Computed values

Calculations on Pt5Se6Te4 (P3m1) (at 2 GPa) with rVV10 yield a volume of 22.7 Å3/atom.
With DFT-LDA, we obtain for LaRhTe (No. 216) a formation energy from the elements of -1.13 eV atom⁻¹.
With hybrid DFT (HSE06), we obtain for HfIr2Cu (P4/mmm) a formation energy from the elements of -0.65 eV atom⁻¹.
Experimentally, PtO2 (P-3m1) has a band gap of 1.3 eV (film, optical). Calculations on beta-PtO₂ (-1.5% uniaxial strain along [001]) with DD-r²SCANH yield a calculated bandgap energy of 1.20 eV.
Calculations on Sr₂IrGe (No. 160) with SevenNet-0 (machine-learned potential) yield a volume of 34.1 Å3/atom.
With hybrid DFT (HSE06), we obtain for Na2CdPbO4 (I-42m) a volume of 16.6 Å3/atom.
Calculations on VCr₂ (No. 139) with MACE-MPA-0 (machine-learned potential) yield a volume of 12.3 Å3/atom.
With hybrid DFT (HSE06), we obtain for CaBiS2Br (C2/m) (+1% biaxial strain in the (010) plane) a calculated bandgap energy of 2.74 eV.
With DFT (PBEsol), we obtain for Ni5AgSn2 (Amm2) (remark: without LO-TO splitting) a highest Γ-point phonon frequency of 252 cm⁻¹.
Calculations on Hf₅In (No. 189) with DFT (PBEsol) yield a crystallographic density Dx of 13.04 g/cm³, an average nearest-neighbor distance ⟨dNN⟩ of 3.092 Å, a lattice parameter a of 5.417 Å, a unit-cell parameter c of 5.048 Å and a Hf-site bond length averaged over the 12 nearest neighbours of 3.117 Å.
With DFT (PBEsol), we obtain for LaPd₄Al₃ (No. 166) (remark: without LO-TO splitting) a highest Γ-point phonon frequency of 335 cm⁻¹.
With MACE-MPA-0 (machine-learned potential), we obtain for MgLaAg₂ (No. 166) a volume of 24.6 Å3/atom.
Calculations on Be₂Mg₂Se₃S (No. 8) with hybrid DFT (HSE06) (remark: doubtful: it includes the strain energy of another functional's geometry) yield a formation energy from the elements of -1.15 eV atom⁻¹.
With DFT (PBEsol), we obtain for B₃AlP₂As₂ (No. 160) an elastic stiffness constant C33 of 301.6 GPa, an elastic stiffness constant C44 of 29.93 GPa, a Poisson's ratio νH in the Hill approximation of 0.293, an empirically estimated Vickers hardness of 8.781 GPa, a vL (polycrystal) of 7.096 km s⁻¹ and a polycrystalline transverse sound velocity of 3.842 km s⁻¹.
Calculations on Ti₂GeSi₃ (No. 123) with PET-OMAD-S (machine-learned potential) yield a formation energy from the elements of -0.43 eV atom⁻¹.
Calculations on Al₂PSb (No. 156) with DFT (PBEsol) yield a calculated bandgap energy of 0.23 eV.
Calculations on HfPd₂Al (No. 194) with PET-OMAD-S (machine-learned potential) yield a volume of 16.5 Å3/atom.
Calculations on TiSiC₂ (No. 26) with SevenNet-0 (machine-learned potential) (remark: without LO-TO splitting) yield a highest Γ-point phonon frequency of 749 cm⁻¹.
Calculations on TaNb2V2N5 (P3m1) with SevenNet-l3i5 (machine-learned potential) (remark: without LO-TO splitting) yield a highest Γ-point phonon frequency of 725 cm⁻¹.
With DFT (PBEsol), we obtain for Au₂AgIn (No. 119) an electron-phonon resistivity at 300 K of 8.0 uOhm cm.
With DFT (PBEsol), we obtain for WInO₄ (No. 14) (-2.4% uniaxial strain along [100]) a volume of 12.0 Å3/atom.
With DFT (PBEsol), we obtain for Y₂ZnAl₆ (No. 12) (remark: doubtful: it relaxed to a cell whose proportions differ from the given one's by over 8%) a bulk modulus K of 82 GPa.
Calculations on GaAl₄N₅ (No. 71) with DFT (r2SCAN) yield a volume of 8.5 Å3/atom.
With hybrid DFT (HSE06), we obtain for ScPd5Si (P4/mmm) (remark: doubtful: it includes the strain energy of another functional's geometry) a formation energy from the elements of -1.02 eV atom⁻¹.